* Pb2TiCrO6 (P4/mmm): SevenNet-0 (machine-learned potential) C44 73.17 GPa
* monoclinic Al6N3PAs2 (Cm), uniaxially strained by -3% along [001]: DFT-PBEsol maximum first-shell bond length around nitrogen 2.039 Å, average transverse strain 0.979 %
* trigonal ordered TiSSe0.75Te0.25 (P3m1): PET-OMat-S (machine-learned potential) (remark: doubtful: it includes the strain energy of another functional's geometry) ΔH_f -0.98 eV per atom
* B1 SrS, (110)-plane biaxial strain: +2.4%: DFT-PBE E(ε) − E(0) 9.226 meV per atom, ⟨σ_∥⟩ (tension positive) 2.223 GPa
* rhombohedral LaFeO3, (0001)-plane biaxial strain: -3%: CHGNet 0.3.0 (machine-learned potential) average volume per atom 12.1 Å3/atom [expt.: unstrained LaFeO3 (Pnma): volume = 12.11 Å³/atom (diffraction)]
* TaMoCo2 (Cmmm), +2.4% shear strain between [001] and [100]: DFT-PBEsol E(ε) − E(0) 0.555 meV per atom, shear stress τ 0.577 GPa
* Sn2ZrTiO6 (Pmm2): optB88-vdW calculated band-gap energy 1.70 eV
* rhombohedral Ta6Cr7 (R-3m): MACE-MPA-0 (machine-learned potential) (remark: without LO-TO splitting) highest Γ-point phonon frequency 282 cm^-1
* trigonal Hf5VCN5 (P3m1), at p = 8 GPa: DFT-PBEsol mean density of states in a window of roughly ±0.4 eV centred on E_F 0.390 states/eV per atom
* Ta4GeC3 (P-43m): PET-OMAD-S (machine-learned potential) average volume per atom 15.9 Å3/atom
* rhombohedral Li4Rh2CdPb (R3m): DFT-PBEsol D_calc 7.426 g/cc, average distance from each atom to its closest neighbor 2.676 Å, a-axis lattice constant 4.441 Å, unit-cell edge length c 21.73 Å, mean distance d_avg of the 8 nearest atoms from the Cd site 2.707 Å
* GdAuIn (P-62m), +4.5% shear strain between [11-20] and [0001]: DFT-PBE (remark: doubtful) mean density of states in a window of roughly ±0.2 eV centred on E_F 0.511 states/eV per atom, spin polarisation in the vicinity of the Fermi level -24.89 %
* CoPd3Si4 (Pm): DFT-PBE ΔH_f -0.53 eV per atom
* tetragonal ordered ZnS0.5Se0.5 (P-4m2): DFT-PBE ΔE (vs. P3m1 phase) -3.64 meV per atom
* Sb2SeTe2, two-dimensional structure, biaxial strain ε_∥ = -0.5%: DFT-PBEsol (remark: doubtful) ionization energy 5.43 eV
* In2ScAlN4 (Pm): DFT-PBEsol calculated smallest valence-to-conduction band gap at the same k-point 0.975 eV
* hexagonal La2O3 (P-3m1), +3% biaxial strain in the (0001) plane, other dimensions held: PBE+D3(BJ) lowest q = 0 optical phonon frequency ν_opt (minus sign if imaginary) 97.17 cm^-1
* SiCO4 (P21), +0.8% biaxial strain in the (010) plane: DFT-PBE E(ε) − E(0) 0.599 meV per atom, ⟨σ_∥⟩ (tension positive) 1.323 GPa
* rock-salt NaF (Fm-3m): PBE+D3(BJ) (remark: without LO-TO splitting) highest Γ-point phonon frequency 253 cm^-1 [expt.: highest zone-centre phonon = 250.5 cm⁻¹]
* rhombohedral ordered Ta0.5Nb0.5W2.5Mo0.5 (R3m): SevenNet-l3i5 (machine-learned potential) average volume per atom 16.5 Å3/atom
* tetragonal ordered CdS0.5Se0.5 (P4/mmm), uniaxially strained by -1.6% along [001]: PBEsol+SOC lowest q = 0 optical phonon frequency ν_opt (minus sign if imaginary) 31.72 cm^-1
* orthorhombic HfSn3O8 (C222), (001)-plane biaxial strain: -2.25%: DFT-r2SCAN average volume per atom 13.5 Å3/atom
* Mg2ZnO3 (P-3m1), +2% biaxial strain in the (0001) plane: rigid-ion Morse (force field) average volume per atom 11.4 Å3/atom
* alpha-Ga2O3, +1.5% shear deformation between [0001] and [1-100]: HSE06@PBE calculated smallest valence-to-conduction band gap at the same k-point 4.595 eV [expt.: unstrained Ga2O3 (α (corundum), R-3c): smallest direct gap = 5.3 eV]
* SnSi4CGe4 (Cm), -0.8% biaxial strain in the (001) plane: DFT (LDA) mean density of states in a window of roughly ±0.2 eV centred on E_F 0.084 states/eV per atom
* Hf2Ti2AlN3 (P-3m1), +0.75% biaxial strain in the (0001) plane: PET-MAD-S 1.6 (machine-learned potential) average volume per atom 12.6 Å3/atom
* W3Zr2N5 (R-3m), on the lattice of Nb3Zr2N5: DFT-PBE calculated band-gap energy 0.00 eV
* monoclinic InGa2Al3N6 (Cm), uniaxially strained by +0.5% along [001]: HSE06@PBE calculated band-gap energy 3.20 eV
* cubic TiCo (Pm-3m), (001)-plane biaxial strain: +1.5%: vdW-DF-cx (remark: doubtful) net magnetic moment μ 0.00 μB per atom
* CdHgZnTe3 (Imm2), +3% biaxial strain in the (001) plane: DFT-r2SCAN harmonic average of the effective mass of holes over crystal directions 0.153 m_e, E(ε) − E(0) 7.769 meV per atom, ⟨σ_∥⟩ (tension positive) 1.249 GPa
* orthorhombic Sn2SbTaO6 (Pmm2): DFT (LDA) (remark: doubtful: it includes the strain energy of another functional's geometry) ΔH_f -1.83 eV per atom
* HfSnTe4 (P-3m1): PBE+D3(BJ) mean density of states in a window of roughly ±0.2 eV centred on E_F 0.345 states/eV per atom, modulus of rigidity (Hill average) 14.43 GPa, Young's modulus (Voigt–Reuss–Hill average) 37.47 GPa, C11 71.53 GPa, C12 22.11 GPa, C13 16.49 GPa